Measurements on Bi2O2Se (I4/mmm) find a formation enthalpy of -437.7 kJ/mol (298 K, temperature dependence of measured decomposition pressure). According to rev-vdW-DF2, Bi2O2Se in R3m has a heat of formation of -0.85 eV per atom.
According to MACE-MPA-0 (machine-learned potential), Ta₂VN₃ in P-62m, #189 has a heat of formation of -0.97 eV per atom.